Simulation summary

crystal; space group; method; result; experiment
triclinic lithium copper tungsten oxide Li2CuW2O8; P-1; r²SCAN; cell volume per atom 10.7 Å³ per atom; volume = 10.64 Å³/atom (diffraction)
tetragonal uranium ruthenium silicide URu2Si2; I4/mmm; r²SCAN; "mass per unit volume 9.95 g/cm³; decomposition energy (negative if stable) -128 meV atom⁻¹; atomisation energy per atom 6.31 eV/atom; total DOS at the Fermi energy 0.49 per eV per atom"; density = 10.1 g/cm³ (body-centred tetragonal)
tetragonal Ba2PdO2Cl2; I4/mmm; HSE; calculated minimum direct energy gap 1.52 eV; -
hexagonal Y2O2S; P-3m1; r2SCAN+rVV10; "mass per unit volume 4.93 g/cm³; atomisation energy per atom 7.06 eV/atom"; density = 4.9 g/cm³ (hexagonal)
rhombohedral CuCr2Se3Cl; R-3m; r2SCAN+rVV10; total magnetic moment per atom 0.86 μB/atom; CuCr2Se3Cl (spinel, Fd-3m): saturation moment per atom = 0.629 μB
monoclinic bismuth gallium aluminum oxide Bi2GaAlO6; Cm; HSE; calculated minimum direct energy gap 3.78 eV; -
LaPdCu; P63/mmc; r²SCAN; calculated Eg 0.00 eV; -
rhombohedral Zn2P2Se6; R-3; r2SCAN+D4; total magnetic moment per atom 0.00 μB/atom; -
hexagonal titanium rhenium silicide Ti3Re4Si2; P-6; r²SCAN; "maximum local magnetic moment 0.09 Bohr magnetons; saturation magnetisation μ_0M_s 0.04 T; Fermi-level spin polarization magnitude 8 %; energy of the lowest non-ferromagnetic order relative to the ferromagnetic state 0.0 meV per magnetic atom"; -
tetragonal iron beryllium boride Fe2BeB2; P4/mbm; GGA-PBEsol; cell volume per atom 7.6 Å³ per atom; -
tetragonal yttrium magnesium silicide Y2MgSi2; P4/mbm; GGA-PBE; calculated Eg 0.00 eV; -
Ni2MoO5; I41/amd; a study of an altermagnet's splitting in HSE06 (with r2SCAN+U's k-mesh correction); HSE06 mean altermagnetic band splitting 0.033 eV; -